Calculated properties

At the HSE06 level, FeGe (Pm-3m) shows a calculated band gap of 0.00 eV. In experiments on FeGe (hexagonal kagome (CoSn type), P6/mmm), the band gap is 0 eV (metallic, no gap).

At the HSE06 level, GaAuBi2 (R3m) shows a calculated band gap of 0.00 eV.